With PET-OMat-S (machine-learned potential), we obtain for Co<sub>2</sub>Rh<sub>5</sub>Pt (I4/mmm) a lowest optical phonon at the zone centre (negative if imaginary) of 75.48 cm⁻¹.

With mTASK, we obtain for orthorhombic FeSi<sub>2</sub> (-3% biaxial strain parallel to (010)) a hole mass (harmonic mean over directions) of 0.298 m_e. When unstrained FeSi2 (Cmce) is measured, the hole mass is 0.9 m_e (multi-band fit to Udono's measured conductivity).

Calculations on Ru<sub>3</sub>Te<sub>2</sub> (R32) with GGA-PBEsol yield an energy of formation of 0.38 eV per atom.

Calculations on Y<sub>3</sub>TiN (Pm-3m) with r2SCAN+SOC (remark: doubtful) yield a net moment of 0.79 μB per atom.

With r²SCAN, we obtain for K<sub>4</sub>Co<sub>7</sub>O<sub>16</sub> (P2<sub>1</sub>) an energy of formation of -1.22 eV per atom.

With PET-OMat-S (machine-learned potential), we obtain for Sc<sub>2</sub>Rh<sub>4</sub>ZnAl (R-3m) (with the lattice vectors of Sc<sub>2</sub>Rh<sub>4</sub>ZnSn) a bulk modulus of 122 GPa.

Calculations on Co<sub>2</sub>ZrSi<sub>2</sub> (I4/mmm) (-1.5% biaxial strain parallel to (100)) with HSE06 yield a calculated band gap of 0.00 eV.

With PET-OMat-S (machine-learned potential), we obtain for Ti<sub>3</sub>Fe<sub>2</sub>Pt (P4/mmm) a shear modulus (Hill average) of 65.99 GPa, a Young's modulus (Hill average) of 176.6 GPa, an elastic constant C11 of 306.7 GPa, an elastic constant C12 of 87.41 GPa, an elastic constant C13 of 141.2 GPa and an elastic constant C33 of 288.4 GPa.

Calculations on WZr<sub>2</sub>Mo<sub>2</sub>C<sub>5</sub> (R3m) with r²SCAN yield a density of 9.042 g/cm³, a mean distance to the nearest neighbour of 2.226 Å, a lattice constant a of 3.188 Å, a lattice constant c of 38.70 Å and a mean distance from the Zr site to its 6 nearest neighbours of 2.316 Å.

With r²SCAN, we obtain for Y<sub>2</sub>TiMoCSi<sub>2</sub> (Cm) a density of 5.169 g/cm³, a mean distance to the nearest neighbour of 2.317 Å, a lattice constant a of 11.13 Å, a lattice constant b of 3.863 Å, a lattice constant c of 7.124 Å and a β of the conventional cell of 125.1 °.

Calculations on C<sub>8</sub>H<sub>6</sub>IN (P-1) with LDA yield a hole mass (harmonic mean over directions) of 1.919 m_e.

Calculations on PdPtCu<sub>2</sub>O<sub>4</sub> (P2/m) (-3% axial strain along [001] at fixed cross-section) with r²SCAN yield a density of states within about 0.2 eV of the Fermi level of 0.689 states/eV per atom and a uniaxial stress, positive in tension of -16.29 GPa.